Computed values

* Mg3Mn4Si4 (Immm): r2SCAN meta-GGA magnetic moment 0.0 μB per atom
* pyrochlore Lu₂Sn₂O₇: HSE06 hybrid DFT calculated least direct gap 4.42 eV
* MgFeGe (P4/nmm): r2SCAN meta-GGA magnetic moment 0.8 μB per atom
* Cu2BeSnTe4 (I-42m): r²SCAN+rVV10 shear modulus 27 GPa, Young's modulus 69 GPa
* Co3InN (Pm-3m), (310) surface: r2SCAN meta-GGA work function 4.3 eV
* Fe₅Pd (Cmmm): r2SCAN meta-GGA density 8.54 g/cm³, energy above competing phases 23 meV/atom, cohesive energy 4.59 eV/atom, states at Fermi level 0.41 per eV per atom
* chalcopyrite AgInS₂ (I4̄2d), Pd substituting for Ag: the study of a defect (r²SCAN, along one configuration coordinate) defect's Huang-Rhys factor 6.6, room-temperature width of the acceptor's emission band 0.24 eV
* BaCu2Zn3 (Cmcm): r²SCAN+rVV10 magnetic moment 0.0 μB per atom
* Sb₂₄BAs₇S₄₈ (Cm): r2SCAN meta-GGA formation energy -0.3 eV per atom
* rhombohedral Sb (R-3m): r2SCAN meta-GGA volume 32 Å³ per atom; vs observed: volume = 30.14 Å³/atom (diffraction)
* monoclinic Ga2S3 (Cc), (010) surface: r2SCAN meta-GGA surface energy 0.4 J/m²
* Tm₂Ni₂Pb(0 1 0) (Cmmm): the study of adsorption in the RPA (on RPBE's orbitals and structures) energy of CO on one atom less that at its best other site, in the RPA 0.33 eV
* Ba₄Cu (Cmce): r2SCAN meta-GGA largest atomic moment 0.07 μB, magnetisation 0.02 T, size of the spin polarisation at Fermi level 25 %
* NbZn₂Al(1 1 1) (P4/mmm): RPBE adsorption energy of O by RPBE -1.32 eV
* ScNbNi₂Sn₂ (R3m): r2SCAN meta-GGA formation energy -0.6 eV per atom
* Ca₄Ta₆O₁₉ (I23), Ag substituting for Ca: r²SCAN, against HSE06's band edges defect's donor level, below the conduction-band bottom 2.91 eV, defect's acceptor level, above the valence-band top 1.76 eV, defect's deepest level, from the nearer band edge 1.76 eV